r2SCAN run on NaGaVO4 (I-4) finished: net magnetic moment μ = 0.14 μ_B/atom
HSE06 run on Fe5Ge2Mo (P-4m2) finished: net magnetic moment μ = 1.80 μ_B/atom
revTPSS run on Cu2MnSiSe2Te2 (Fmm2) finished: net magnetic moment μ = 0.62 μ_B/atom
PBEsol run on manganese aluminum (Pm-3m), -1% isotropic strain within the (111) plane finished: net magnetic moment μ = 0.92 μ_B/atom
HSE06 run on AgRh (Pm-3m) finished: net magnetic moment μ = 0.61 μ_B/atom
AM05 run on Fe4RuTa (F-43m) finished: net magnetic moment μ = 1.28 μ_B/atom
r2SCAN run on Ga2Mn4TaV (I4/mmm) (remark: doubtful) finished: net magnetic moment μ = 1.02 μ_B/atom
r²SCAN+rVV10 run on Fe5Nb (F-43m), under 6 GPa finished: net magnetic moment μ = 1.88 μ_B/atom
PBEsol run on Fe4Sn3 (I4/mmm) finished: net magnetic moment μ = 1.29 μ_B/atom
r2SCAN run on GaNiRuSi (Pmmm), lattice fixed to that of RuNiGaAl finished: net magnetic moment μ = 0.00 μ_B/atom
PBEsol+SOC run on NiIr2 (P-3m1), on the lattice of RuIr2 finished: net magnetic moment μ = 0.15 μ_B/atom
r2SCAN run on Co4PtSc (F-43m) finished: net magnetic moment μ = 1.15 μ_B/atom
PBEsol run on MnS (Cmc21), on the lattice of MnSe finished: net magnetic moment μ = 0.00 μ_B/atom
HISS run on L12 Ni3Pd (Pm-3m) finished: net magnetic moment μ = 0.73 μ_B/atom; vs expt.: Ni0.75Pd0.25 (alloy, Fm-3m): saturation moment per atom 0.59 μB
LDA run on InO6V3 (R3) finished: net magnetic moment μ = 0.60 μ_B/atom
PBEsol run on BaCoCu2O4 (P4/mmm), on the lattice of SrCoCu2O4 finished: net magnetic moment μ = 0.23 μ_B/atom
LDA+U run on ordered VI0.75Br1.25 (Cm) (remark: not the ground state) finished: net magnetic moment μ = 1.00 μ_B/atom
HSE06 run on S2Se4V2Zr (C2/m) finished: net magnetic moment μ = 0.24 μ_B/atom
r2SCAN run on CoIr5Ni3 (P31m) finished: net magnetic moment μ = 0.52 μ_B/atom
LDA+SOC run on AuNiIn (F-43m), on the lattice of AuAgIn finished: net magnetic moment μ = 0.00 μ_B/atom
PBEsol run on AlCo2Pt2 (C2/m) finished: net magnetic moment μ = 0.65 μ_B/atom
PBEsol run on AgCo4CuTi6 (I4/mmm) finished: net magnetic moment μ = 0.28 μ_B/atom
HSE06 run on Co2GaGe (Fm-3m), +1.5% isotropic strain within the (001) plane finished: net magnetic moment μ = 0.46 μ_B/atom
LDA run on AuNi (P4/nmm), under 4 GPa finished: net magnetic moment μ = 0.21 μ_B/atom
HSE06 run on GdScO2 (R-3m), on the lattice of LuScO2 finished: net magnetic moment μ = 1.75 μ_B/atom
PBEsol run on AgErS2 (R-3m), on the lattice of KErS2 finished: net magnetic moment μ = 0.74 μ_B/atom
r2SCAN run on Cu3Au-type GeMn3, -2% isotropic strain within the (001) plane finished: net magnetic moment μ = 2.31 μ_B/atom; vs expt.: unstrained GeMn3 (D0_22, I4/mmm): saturation moment per atom 0.23 μB (298 K, composition Mn3.4Ge)
r2SCAN run on BaEu4Y (P4/mmm), lattice fixed to that of BaEu4Ca finished: net magnetic moment μ = 5.25 μ_B/atom
PBEsol run on Ba3NiO4 (R-3c), -1.2% uniaxial strain along [11-20] finished: net magnetic moment μ = 0.25 μ_B/atom
PBEsol run on AsCo4Ge3La2 (Amm2) finished: net magnetic moment μ = 0.21 μ_B/atom
HISS run on Cr2MgO6Sn (R3), lattice fixed to that of MnCr2SnO6 finished: net magnetic moment μ = 0.60 μ_B/atom
r2SCAN run on AcCuF6 (C2/m), under 5 GPa finished: net magnetic moment μ = 0.00 μ_B/atom